DFT results

orthorhombic CuPrSrSe3 (space group Pnma); HSE (remark: 4f levels left out); theoretical band gap: 1.80 eV
monoclinic ordered Bi2Se2.5S0.5 (space group C2/m); r2SCAN+rVV10; theoretical band gap: 0.29 eV
Sn7GeO16 (space group C2); r2SCANh; theoretical band gap: 3.04 eV
Ba2P2S6 (space group P21/c); HSE; theoretical band gap: 4.26 eV [lab value: band gap 4.3 eV (powder, 295 K, UV-vis diffuse reflectance)]
hexagonal Zr5Si3B (space group P6_3/mcm); r²SCAN; theoretical band gap: 0.00 eV
tetragonal CdAg3 (space group P4/mmm); r²SCAN; theoretical band gap: 0.00 eV
Mg4ZnO5 (space group C2/m); HSE06+D3; theoretical band gap: 5.72 eV
fluorite-type HgF2; r²SCAN; theoretical band gap: 1.50 eV
α-VNaO3; HSE; theoretical band gap: 4.84 eV [lab value: band gap 3.1 eV (powder, 295 K, diffuse reflectance)]
cubic Ga3Ba12O4 (space group Im-3); r2SCAN+rVV10; theoretical band gap: 0.00 eV
hexagonal Ti4SiN2 (space group P6_3/mmc); r²SCAN; theoretical band gap: 0.00 eV
trigonal WLa3Si6O18 (space group P3); HSE; theoretical band gap: 2.51 eV
β-Mo2ZrO8; HSE; theoretical band gap: 4.38 eV
monoclinic WIn15Se16S8 (space group Cm); HSE; theoretical band gap: 1.24 eV
trigonal Bi2Pb5S8 (space group P-3m1); r²SCAN; theoretical band gap: 0.79 eV
triclinic Cr2MgF12 (space group P-1); HSE; theoretical band gap: 2.76 eV
Sr3P2 (space group I-42d); HSE; theoretical band gap: 0.62 eV
tetragonal InHg2CuSe4 (space group I-42m); HSE; theoretical band gap: 0.22 eV
tetragonal Al2ZnTe4 (space group I-42m); HSE; theoretical band gap: 2.20 eV
monoclinic ZnCu2GeTe2S2 (space group C2); HSE; theoretical band gap: 1.06 eV
hexagonal NdP3O9·3H2O (space group P-6); HSE (remark: 4f levels left out); theoretical band gap: 7.37 eV
tetragonal perovskite TiBaO3; DD-r2SCANH with spin-orbit coupling; theoretical band gap: 3.86 eV [lab value: band gap 3.2 eV (undoped)]
orthorhombic GaAsSe3 (space group Cmc2_1); r2SCAN+rVV10; theoretical band gap: 1.20 eV
orthorhombic GdNaGeO4 (space group Pnma); r2SCAN+rVV10; theoretical band gap: 4.23 eV
triclinic Ca20Ge9Si3O44 (space group P1); HSE; theoretical band gap: 5.41 eV
triclinic ThZn12Si5O24 (space group P1); r2SCANh; theoretical band gap: 3.49 eV
alphaII-VO5P; HSE; theoretical band gap: 3.65 eV
rock-salt BaTe (space group Fm-3m); HSE; theoretical band gap: 2.30 eV
monoclinic GdNa3I6 (space group C2); r²SCAN; theoretical band gap: 2.63 eV
tetragonal VRbN2 (space group I-42d); HSE; theoretical band gap: 1.38 eV
rhombohedral IrCa4O6 (space group R-3c); HSE; theoretical band gap: 1.36 eV
tetragonal MoKN2 (space group I-42d); HSE; theoretical band gap: 0.00 eV